α-LiBi: calculated and measured properties

### Superconducting temperature
| source | value | notes |
|---|---|---|
| isotropic Eliashberg theory in PBEsol | 1.1 K | calculated |
| anisotropic Eliashberg theory in PBEsol | 1.2 K | calculated |
| expt. | 2.47 K | α, L1_0 |
| expt. | 2.5 K | - |

### Density
| source | value | notes |
|---|---|---|
| r2SCAN+D4 | 7.61 g/cm³ | calculated |
| r2SCAN+rVV10 | 7.63 g/cm³ | calculated |
| LDA | 8.05 g/cm³ | calculated |
| r²SCAN | 7.5 g/cm³ | calculated |
| PBEsol | 7.762 g/cm³ | calculated |
| PBE | 7.448 g/cm³ | calculated |
| expt. | 7.43 g/cm³ | tetragonal, X-ray |

### Electron-phonon coupling
| source | value | notes |
|---|---|---|
| linear response in PBEsol | 0.57 | calculated |
| expt. | 0.66 | by McMillan's formula, inverted McMillan formula |

### Debye temperature
| source | value | notes |
|---|---|---|
| r²SCAN | 156.8 K | calculated |
| PET-OMAD-S (machine-learned potential) | 163.1 K | calculated |
| PET-OMat-S (machine-learned potential) | 121 K | calculated |
| PET-MAD-S 1.6 (machine-learned potential) | 144.8 K | calculated |
| vdW-DF | 135.4 K | calculated |
| PBEsol | 157.6 K | calculated |
| SevenNet-0 (machine-learned potential) | 126.3 K | calculated |
| expt. | 133 K | calorimetric, T^3 term of low-temperature heat capacity in 1 kOe |